In experiments on TaPd3 (I4/mmm), the formation enthalpy is -144.4 kJ/mol, or -0.3742 eV/atom (direct synthesis calorimetry at 1473 K). r²SCAN gives TaPd3 [Pmmn, orthorhombic] a ΔH_f of -0.48 eV per atom.

HSE predicts that CuZnAs [Cmcm, orthorhombic] (remark: doubtful: it includes the strain energy of another functional's geometry) has a ΔH_f of 0.04 eV per atom.

AM05 predicts that ordered Cs0.5Rb0.5Li2Bi [Pmm2, orthorhombic] has a ΔH_f of -0.47 eV per atom.

PET-MAD-S 1.6 (machine-learned potential) predicts that ordered Mg0.25Cd0.75Te0.75Se0.25 [Pm, monoclinic] has a ΔH_f of -0.75 eV per atom.

rVV10 predicts that ordered CdS0.75Te0.25 [Cm, monoclinic] (remark: doubtful: it includes the strain energy of another functional's geometry) has a ΔH_f of -0.59 eV per atom.

HSE predicts that ordered Rb0.5Cs0.25K0.25AgTe [C2/m, monoclinic] has a ΔH_f of -0.77 eV per atom.

RPA@r2SCAN gives Pt2AuIn [P4/mmm, tetragonal] a ΔH_f of -0.38 eV per atom.

r²SCAN predicts that SrHfNb2O8 [C2/m, monoclinic] has a ΔH_f of -3.16 eV per atom.

GGA-PBEsol gives W2CuNi [P4/mmm] a ΔH_f of 0.22 eV per atom.

GGA-PBEsol gives SrIr2O6 [P-31m, trigonal] (remark: doubtful) a ΔH_f of -1.33 eV per atom.

MACE-MPA-0 (machine-learned potential) predicts that ordered Pt3Si0.5Ge0.5 [I-42m, tetragonal] has a ΔH_f of -0.41 eV per atom.

r2SCAN+SOC gives In3GaN3Sb [Pm, monoclinic] a ΔH_f of 0.12 eV per atom.